crystal & symmetry & system & method & remark & result & expt. \\
\hline
TbNbO4 & C2/c & - & r2SCAN, at 300 K with vibrations & - & mean atomic volume at room temperature (r²SCAN, lattice vibrations included) 12.56 Å³/atom & volume = 12.99 Å³/atom (296 K, diffraction) \\
(100) Fe2 O4 Sr1 surface & P2$_{1}$/c, No. 14 & - & r2SCAN meta-GGA & - & surface energy 0.93 J/m2 & - \\
(10$\bar{1}$0) Ge1 Ni3 surface & P6$_{3}$/mmc, No. 194 & no spin & r2SCAN meta-GGA & - & surface energy 1.68 J/m2 & - \\
Heusler Co$_{2}$TaAl & - & double counting: fixed, bands: r2scan, kelvin: 600 & r2SCAN+DMFT at 600 K with a fixed double counting, paramagnetic, with an assumed rate for phonons & - & DMFT resistivity at 600 K 97 uOhm cm & - \\
Si6 Ta1 W2 & C222, No. 21 & - & r2SCAN meta-GGA & - & K$_{0}$ 222 GPa & - \\
CoGaO3 & C2/m & (10-1) surface, no spin & r2SCAN meta-GGA & - & surface energy 1.80 J/m2 & - \\
Ac1 Al1 N2 & P2$_{1}$/c, No. 14 & - & HSE06 hybrid DFT & - & heat of formation -1.31 eV per atom & - \\
MgCuAs & I-4c2 & (001) surface & r2SCAN meta-GGA & may be polar & surface energy 0.84 J/m2 & - \\
Y6N5 & C2/m & - & anisotropic Eliashberg theory in r2SCAN & - & anisotropic Migdal–Eliashberg critical temperature T$_{c}$ (r²SCAN, SOC-corrected where applicable) 0.0 K & - \\
Ga4 Ge1 Sb2 Se1 & I$\bar{4}$2m, No. 121 & - & Boltzmann equation in r2SCAN+rVV10 & - & proportion of κ$_{L}$ due to wave-like phonon tunnelling at room temperature (Boltzmann equation, r2SCAN) 1.15 %; highest-to-lowest directional ratio of lattice thermal conductivity κ$_{l}$ at room temperature obtained by solving the BTE with r2SCAN force constants 1.10; minimum over directions of the lattice thermal conductivity κ$_{l}$ at room temperature from r2SCAN Boltzmann transport 9.36 W/m-K; mean relative spectral width of the phonon modes at room temperature from Boltzmann transport theory at the r²SCAN level 0.86 %; direction-averaged lattice thermal conductivity κ$_{L}$ at room temperature from dispersion-corrected r2SCAN 9.97 W/m-K & - \\
(010) Al1 Sb1 Se1 Zn1 surface & Pmn2$_{1}$, No. 31 & - & r2SCAN+rVV10 & - & E$_{vac}$ − E$_{VBM}$ 4.76 eV & - \\
In4 Mg1 P4 Te1 & R3m, No. 160 & - & r2SCAN+rVV10 & - & heat of formation -0.45 eV per atom & - \\
ordered HgGa$_{2}$Ge$_{0.5}$Si$_{0.5}$P$_{4}$ & P$\bar{4}$2m, No. 111 & - & HSE06 hybrid DFT & - & calculated E$_{g}$ 2.00 eV & - \\
Cs2 Li2 O4 Sn1 & P$\bar{1}$, No. 2 & - & HSE06 hybrid DFT & - & calculated E$_{g}$ 4.33 eV & - \\
rhodium orthovanadate & P2$_{1}$2$_{1}$2, No. 18 & no spin & r2SCAN+U & - & heat of formation -1.73 eV per atom & - \\
Al4 Fe3 Si1 & P4/mmm, No. 123 & - & r2SCAN meta-GGA & - & K$_{0}$ 150 GPa & - \\